First-principles data

Calculations on the (110) CsCl-type MnRh surface (6.3-Å-thick slab) with DFT (PBEsol) yield a total magnetic moment per atom of 1.99 μB per atom.
Calculations on the (110) TiCrH surface (space group Amm2, #38) (7.5-Å-thick slab) with DFT (PBE) (remark: doubtful: it includes the strain energy of another functional's geometry) yield an E_surf of 2.27 J/m^2.
With DFT (PBEsol), we obtain for a two-dimensional structure of ScNbS4 (space group P2/m, #10) (2-layer slab) a WF of 6.12 eV.
Calculations on a sheet of SbBr3 (space group R-3) (3 layers) with PBE+D3(BJ) yield an E_vac − E_VBM of 6.57 eV.
Calculations on calcium diiodide (space group Pnnm, #58) with DFT (r2SCAN) yield an a of 7.146 Å, a unit-cell edge length b of 7.600 Å, a lattice parameter c of 4.628 Å, a calculated density of 3.883 g/cm3, an average nearest-neighbour interatomic distance of 3.134 Å and a minimum atomic pair distance r_min of 3.134 Å. As measured, CaI2 (P-3m1) has a density of 3.96 g/cm³ (288 to 298 K).
With PET-OMAD-S (machine-learned potential), we obtain for In2Ga2As3N (space group Fmm2, #42) an E_f of -0.16 eV atom⁻¹.
With DFT (PBE), we obtain for the point defect Bi(Te) (site 2 of 2) in Mg4S3Te (space group Pm, #6) (1/4 substitution) (remark: doubtful: it includes the strain energy of another functional's geometry) a substitutional energy of 2.44 eV.
With PET-OMat-S (machine-learned potential), we obtain for the (100) Fe3Co surface (space group Pmma, #51) (7.9-Å-thick slab) an E_surf of 2.46 J/m^2.
With optB86b-vdW, we obtain for the (010) surface of IrPtGeSi (space group Pmc21) (18.2 Å film) (remark: doubtful: it includes the strain energy of another functional's geometry) an E_surf of 2.16 J/m^2.
Calculations on a sheet of CdSn3O4 (space group Amm2) (2 layers) with PBE+D3(BJ) (remark: doubtful) yield an E_vac − E_VBM of 4.88 eV.
Calculations on RbSrCl3 (space group Cmcm) with hybrid DFT (HSE06) yield a theoretical bandgap of 6.50 eV.
Calculations on the (11-20) surface of CuPt-ordered InGaSb2 (space group R3m) (4.5 Å film) with DFT (PBEsol) yield an E_vac − E_CBM of 3.85 eV.
With optB88-vdW, we obtain for I substituting for Te (next to 1 Hf and 2 Ta) in HfTaTe4 (space group P2/m) (12.5% I) (remark: doubtful: the cells may differ in a second way, such as a distortion that only some of them made, so their differences needn't come from the stated change) a density of states N(E) averaged over approximately EF ± 0.4 eV of 0.458 states/eV per atom.
Calculations on MgZn3O4 (space group Amm2, #38) with DFT (PBEsol) yield a theoretical bandgap of 1.41 eV. As measured, Mg0.25Zn0.75O (alloy, wurtzite, P63mc) has a band gap of 3.8 eV (film, 300 K, optical absorption).
With PET-OMat-S (machine-learned potential), we obtain for the point defect Pb(Te)[0] in PbCdSeTe (space group R3m, #160) (28-atom simulation cell, with respect to the elemental phases) a formation enthalpy of 1.80 eV.
With PBE+D3(BJ), we obtain for the point defect V(Te)[0] (next to 3 Ti) in TiTaTe4 (space group P-3m1, #164) (24 atoms/cell) an average nearest-neighbor outward relaxation at the defect site of 0.080 Å and a largest displacement of a host atom of 0.081 Å.
Calculations on a two-dimensional structure of lead monoselenide (space group Cmcm, #63) (2-layer slab) with rev-vdW-DF2 yield an E_vac − E_VBM of 4.63 eV.
Calculations on the (11-20) GaAlO3 surface (space group R-3, #148) (7.3-Å-thick slab) with DFT (PBEsol) yield an average nearest-neighbour interatomic distance of 1.846 Å, a film thickness (nucleus to nucleus) of 6.814 Å and a minimum atomic pair distance r_min of 1.759 Å.
With rigid-ion Morse (force field), we obtain for BaSrZrTiO6 (space group Pmm2, #25) (remark: doubtful) an incompressibility of 172 GPa.
Calculations on the (001) cubic titanium disulphide surface (9.8-Å-thick slab) with DFT (PBEsol) yield a theoretical Eg (direct) of 0.147 eV.
Calculations on the (010) surface of NiSi (space group Pmmn) (14.6 Å film) with DFT (r2SCAN) yield an average nearest-neighbour interatomic distance of 2.309 Å, a film thickness (nucleus to nucleus) of 12.95 Å and a minimum atomic pair distance r_min of 2.254 Å.
With DFT (PBEsol), we obtain for HfZrN2S (space group Cm, #8) an atomic volume of 13.8 Å^3/atom.
With DFT (PBE), we obtain for KRbSn2O3 (space group R-3m, #166) (remark: doubtful: it includes the strain energy of another functional's geometry) a mixing enthalpy with respect to R-3m Rb2Sn2O3 and R-3m K2Sn2O3 of 3.029 meV atom⁻¹.
With DFT (LDA), we obtain for the (010) K4NaCl5 surface (space group Immm, #71) (12.3-Å-thick slab) an E_vac − E_VBM of 6.24 eV.